First-principles data

DFT (PBEsol) predicts that CoPt4Ni4 (space group I4/mmm) has a formation energy of 0.0 eV atom⁻¹.

hybrid DFT (HSE06) predicts that magnesium cadmium oxide (MgCd4O5) (space group I-4) (remark: doubtful: it includes the strain energy of another functional's geometry) has a formation energy of -1.4 eV atom⁻¹.

SevenNet-0 (machine-learned potential) predicts that AsS5Sc6 (space group C2/m) has a formation energy of -1.8 eV atom⁻¹.

r²SCAN+rVV10 gives LaYAu4 (space group P4/mmm) a formation energy of -0.8 eV atom⁻¹.

DFT (PBEsol) predicts that lanthanum copper zinc silicide (La2CuZnSi2) (space group P-6m2) has a formation energy of -0.6 eV atom⁻¹.

DFT (r2SCAN) gives V2Pd3 intermetallic (space group I4/mmm) a formation energy of -0.2 eV atom⁻¹.

hybrid DFT (HSE06) gives Ba2Au3Zn4Ge (space group P-4m2) a formation energy of -0.5 eV atom⁻¹.

hybrid DFT (HSE06) predicts that Ge2SeTe (space group R3m) has a formation energy of -0.1 eV atom⁻¹.

r²SCAN+rVV10 gives Al3Cu2Hf2NiSc (space group Amm2) (remark: doubtful: it includes the strain energy of another functional's geometry) a formation energy of -0.5 eV atom⁻¹.

RPA@PBEsol predicts that Fe2Ni3 intermetallic (space group C2/m) (remark: doubtful: it includes the strain energy of another functional's geometry) has a formation energy of -0.1 eV atom⁻¹.

DFT (PBEsol) gives Hf3AlN (space group Cmcm) a formation energy of -1.0 eV atom⁻¹.

DFT (r2SCAN) gives Fe4Pt4Pd2MnNi5 (space group P2/m) a formation energy of -0.2 eV atom⁻¹.

BEEF-vdW predicts that Ti5Co3Al2 (space group P4/mmm) (remark: doubtful: it includes the strain energy of another functional's geometry) has a formation energy of -0.4 eV atom⁻¹.

vdW-DF2 predicts that copper iridium sulfide (CuIrS2) (space group P2_1/m) (remark: doubtful: it includes the strain energy of another functional's geometry) has a formation energy of -0.3 eV atom⁻¹.

SOGGA gives Pb8S3Se6Sn2Te (space group Pm) a formation energy of -0.5 eV atom⁻¹.

DFT (r2SCAN) gives barium strontium silicide (BaSrSi) (space group Pnma) a formation energy of -0.5 eV atom⁻¹.

DFT (PBEsol) predicts that C2SSeTi4 (space group P-6m2) has a formation energy of -1.3 eV atom⁻¹.

DFT (r2SCAN) predicts that Co15Mo3NbPt3Ta2 (space group P1) (remark: doubtful) has a formation energy of -0.1 eV atom⁻¹.

DFT (PBEsol) predicts that Nb3ZnMgIn intermetallic (space group I4/mmm) has a formation energy of 0.0 eV atom⁻¹.

SevenNet-0 (machine-learned potential) predicts that Ca2MgS2Te (space group Immm) has a formation energy of -1.6 eV atom⁻¹.

DFT (PBEsol) predicts that Ru5Ni6Co intermetallic (space group Immm) has a formation energy of 0.2 eV atom⁻¹.

SG4 predicts that famatinite-type Cu3SbSe4 (remark: doubtful: it includes the strain energy of another functional's geometry) has a formation energy of -0.1 eV atom⁻¹. As measured, it has a formation enthalpy of -178.6 kJ/mol, or -0.2314 eV/atom (powder, 298 K, EMF).

DFT (r2SCAN) gives copper indium gallium telluride (Cu2InGa3Te8) (space group F222) a formation energy of -0.3 eV atom⁻¹.

MS0 predicts that Ge2Ni2RhSc3Si (space group Amm2) (remark: doubtful: it includes the strain energy of another functional's geometry) has a formation energy of -0.9 eV atom⁻¹.